{"formula": "rubidium hexafluoroarsenate(V)", "sg": "R-3, #148", "case": "under 12 GPa pressure", "xc": "PBE", "a [angstrom]": 5.051, "cell length c [angstrom]": 13.69, "mass density [g/cm³]": 4.517, "avg. NN distance r_NN [angstrom]": 1.887, "smallest first-neighbour distance of fluorine [angstrom]": 1.753, "longest F bond length in the first coordination shell [angstrom]": 1.753}
{"formula": "VCoSi", "sg": "Pnma, #62", "case": "biaxial ε_∥ = -3%, (100) plane", "experiment": "VCoSi (Pnma): a = 5.954, b = 3.596, c = 6.856 Å (293 K, diffraction, on the paper's own axes)", "xc": "PBE", "a [angstrom]": 6.132, "unit-cell parameter b [angstrom]": 3.456, "cell length c [angstrom]": 6.635, "mass density [g/cm³]": 6.518, "avg. NN distance r_NN [angstrom]": 2.299, "smallest first-neighbour distance of cobalt [angstrom]": 2.202}
{"formula": "TaNbW₅Mo", "sg": "R3m, #160", "case": "biaxial ε_∥ = -1.6%, (0001) plane", "xc": "r2SCAN", "a [angstrom]": 4.453, "cell length c [angstrom]": 22.51, "mass density [g/cm³]": 16.62, "avg. NN distance r_NN [angstrom]": 2.729, "smallest first-neighbour distance of niobium [angstrom]": 2.735, "longest Nb bond length in the first coordination shell [angstrom]": 2.862}
{"formula": "WMoN2", "sg": "P63/mmc", "xc": "PBE", "a [angstrom]": 2.854, "cell length c [angstrom]": 11.53, "mass density [g/cm³]": 12.57, "avg. NN distance r_NN [angstrom]": 2.177, "smallest first-neighbour distance of nitrogen [angstrom]": 2.166, "longest N bond length in the first coordination shell [angstrom]": 2.213}
{"formula": "MnFeNi₂", "sg": "I-4m2, #119", "xc": "PBE", "a [angstrom]": 3.553, "cell length c [angstrom]": 7.484, "mass density [g/cm³]": 8.023, "avg. NN distance r_NN [angstrom]": 2.512}
{"formula": "PbCaSb₄O₁₂", "sg": "P-31m, #162", "case": "uniaxially strained by +1% along [1-100]", "xc": "PBEsol", "a [angstrom]": 5.318, "cell length c [angstrom]": 10.36, "mass density [g/cm³]": 6.108, "avg. NN distance r_NN [angstrom]": 2.050, "smallest first-neighbour distance of calcium [angstrom]": 2.394, "longest Ca bond length in the first coordination shell [angstrom]": 2.403}
{"formula": "CsLuScCAs", "sg": "P4mm, #99", "xc": "PBEsol", "a [angstrom]": 4.505, "cell length c [angstrom]": 14.89, "mass density [g/cm³]": 4.834, "avg. NN distance r_NN [angstrom]": 2.608}
{"formula": "MnCoP", "sg": "Pnma", "case": "-0.75% biaxial strain in the (001) plane", "experiment": "MnCoP (Pnma): a = 5.96, b = 3.49, c = 6.717 Å (diffraction, on the paper's own axes)", "xc": "PBE", "a [angstrom]": 5.835, "unit-cell parameter b [angstrom]": 3.422, "cell length c [angstrom]": 6.706, "mass density [g/cm³]": 7.185, "avg. NN distance r_NN [angstrom]": 2.259, "smallest first-neighbour distance of phosphorus [angstrom]": 2.185}
{"formula": "GeSi₃", "sg": "P2/m, #10", "case": "uniaxially strained by -0.5% along [100]", "xc": "PBE", "a [angstrom]": 6.412, "unit-cell parameter b [angstrom]": 3.911, "cell length c [angstrom]": 6.755, "mass density [g/cm³]": 3.075, "avg. NN distance r_NN [angstrom]": 2.376, "smallest first-neighbour distance of silicon [angstrom]": 2.342}
{"formula": "Ga₃AlAs₄", "sg": "P-4m2, #115", "case": "biaxial ε_∥ = +1%, (001) plane", "xc": "PBEsol", "a [angstrom]": 4.066, "cell length c [angstrom]": 11.25, "mass density [g/cm³]": 4.784, "avg. NN distance r_NN [angstrom]": 2.470, "smallest first-neighbour distance of gallium [angstrom]": 2.472, "longest Ga bond length in the first coordination shell [angstrom]": 2.476}
{"formula": "HfSnGe₂O₈", "sg": "I-4, #82", "case": "uniaxially strained by +1.6% along [001]", "xc": "PBEsol", "a [angstrom]": 4.816, "cell length c [angstrom]": 10.76, "mass density [g/cm³]": 7.594, "avg. NN distance r_NN [angstrom]": 1.837, "smallest first-neighbour distance of hafnium [angstrom]": 2.090, "longest Hf bond length in the first coordination shell [angstrom]": 2.281}
{"formula": "Cr₂PBr₂I", "sg": "Pmm2, #25", "case": "spin-paired calculation", "xc": "rev-vdW-DF2", "a [angstrom]": 3.541, "unit-cell parameter b [angstrom]": 4.831, "cell length c [angstrom]": 7.473, "mass density [g/cm³]": 5.478, "avg. NN distance r_NN [angstrom]": 2.453}
{"formula": "GeSi15", "sg": "Amm2", "case": "+1.5% biaxial strain in the (010) plane", "xc": "r2SCAN", "a [angstrom]": 7.833, "unit-cell parameter b [angstrom]": 7.661, "cell length c [angstrom]": 11.06, "mass density [g/cm³]": 2.472, "avg. NN distance r_NN [angstrom]": 2.366, "smallest first-neighbour distance of germanium [angstrom]": 2.402}
{"formula": "LuYAl₂O₆", "sg": "P4/mmm, #123", "xc": "PBE", "a [angstrom]": 3.703, "cell length c [angstrom]": 7.405, "mass density [g/cm³]": 6.769, "avg. NN distance r_NN [angstrom]": 2.002}
{"formula": "tantalum tetratelluride", "sg": "P4/mcc, #124", "experiment": "a = 6.515, c = 6.811 Å (X-ray diffraction)", "xc": "PBE", "a [angstrom]": 6.614, "cell length c [angstrom]": 6.916, "mass density [g/cm³]": 7.590, "avg. NN distance r_NN [angstrom]": 2.894}
{"formula": "moganite (silicon(IV) oxide)", "sg": "C2/c, #15", "experiment": "SiO2 (hexagonal quartz-like): density = 2.65 g/cm³", "xc": "PBEsol", "a [angstrom]": 13.90, "unit-cell parameter b [angstrom]": 4.929, "cell length c [angstrom]": 8.795, "mass density [g/cm³]": 2.552, "avg. NN distance r_NN [angstrom]": 1.620, "∠(a, c) of the conventional cell [degrees]": 128.9}